Simulation summary

PBEsol gives monoclinic HfZr2TiO8 [#6] (-2.25% (100) biaxial strain) a volume of 10.8 Å³ per atom. MACE-MPA-0 (machine-learned potential) predicts that monoclinic AuCr2GaO4 [#12] (remark: not the ground state) has a volume of 12.7 Å³ per atom. PBE+D3(BJ) gives ZnHgI4 [P-4m2] (-1.2% biaxial strain in the (001) plane) a volume of 37.4 Å³ per atom. Stillinger-Weber (force field) gives Zn6S2Se3Te [P3m1] a volume of 23.0 Å³ per atom. SCAN predicts that rhombohedral SnSi3 [#160] has a volume of 23.4 Å³ per atom. MACE-MPA-0 (machine-learned potential) predicts that Hf2ZrMoN4 [P3m1] (at 5 GPa) has a volume of 11.6 Å³ per atom. WC predicts that monoclinic GaAl3PAs3 [#8] has a volume of 22.3 Å³ per atom. optB88-vdW predicts that tetragonal TaMoIr2 [#123] has a volume of 15.6 Å³ per atom. r²SCAN gives monoclinic Hg4TeSeS2 [#8] a volume of 29.2 Å³ per atom. SevenNet-l3i5 (machine-learned potential) predicts that NaLiTa2O6 [R3] has a volume of 12.5 Å³ per atom. LDA predicts that orthorhombic HFeO2 [#63] has a volume of 7.3 Å³ per atom. Experimentally, HFeO2 (Cmc21) has a volume of 9.32 Å³/atom (diffraction). CHGNet 0.3.0 (machine-learned potential) predicts that tetragonal BaPbTiSnO6 [#131] (uniaxially strained by -0.8% along [001]) has a volume of 13.5 Å³ per atom. PBE gives Co2ZrSi2 [I4/mmm] (-1% biaxial strain in the (001) plane) a volume of 13.4 Å³ per atom. PBE predicts that Mg4Sn3SiP8 [P3m1] has a volume of 24.7 Å³ per atom. SevenNet-0 (machine-learned potential) predicts that monoclinic LiFeTiO4 [#5] has a volume of 10.4 Å³ per atom. PBEsol predicts that tetragonal ScTiCu2 [#123] has a volume of 15.3 Å³ per atom. PBE gives B2 TiRu [Pm-3m] (at 4.5 GPa) a volume of 14.4 Å³ per atom. As measured, TiRu (Pm-3m) at ambient pressure has a volume of 14.47 Å³/atom (diffraction). PET-OMat-S (machine-learned potential) predicts that monoclinic SnGeSe4 [#14] (uniaxially strained by +0.8% along [010]) has a volume of 27.8 Å³ per atom. PBEsol predicts that hexagonal TiWN2 [#187] has a volume of 9.7 Å³ per atom. r²SCAN predicts that orthorhombic HfCo5NiGe6 [#35] (under 5 GPa) has a volume of 12.6 Å³ per atom. PBEsol predicts that trigonal AlBN2 [#156] (-2.4% (0001) biaxial strain) has a volume of 7.9 Å³ per atom. PBEsol gives triclinic TaNbO5 [#1] (ordered P1 structure with 33% unlike-atom pairs) (remark: doubtful: the cell may not be fully relaxed) a volume of 13.8 Å³ per atom. LDA gives ZnB4Ge [Pmmm] (at 9 GPa) a volume of 8.7 Å³ per atom. MACE-MPA-0 (machine-learned potential) predicts that WMo2Al [Ama2] (+2.4% uniaxial strain along [001]) has a volume of 15.5 Å³ per atom. r2SCAN+D3(BJ) predicts that orthorhombic AlB7As8 [#25] has a volume of 19.2 Å³ per atom. SevenNet-l3i5 (machine-learned potential) gives M'-type GdTaO4 (+1.5% (100) biaxial strain) a volume of 13.2 Å³ per atom. When unstrained GdTaO4 (P2/c) is measured, the volume is 12.61 Å³/atom (diffraction). MACE-MPA-0 (machine-learned potential) gives orthorhombic Zn3PBi [#25] a volume of 22.7 Å³ per atom. r²SCAN gives hexagonal NaAlSiO4 [#173] a volume of 13.8 Å³ per atom. Measurements on NaAlSiO4 (P32) find a volume of 13.44 Å³/atom (300 K, diffraction). PBE+U predicts that orthorhombic Sr4Ni2O7 [#64] has a volume of 14.2 Å³ per atom. CHGNet 0.3.0 (machine-learned potential) gives orthorhombic TiTa [#65] (uniaxially strained by +1.2% along [100]) a volume of 17.7 Å³ per atom. PBE gives monoclinic TiNiGeSi [#6] (+0.8% (001) biaxial strain) a volume of 14.7 Å³ per atom. LDA predicts that rhombohedral Ge9Si [#160] (-1.2% (0001) biaxial strain) has a volume of 21.2 Å³ per atom.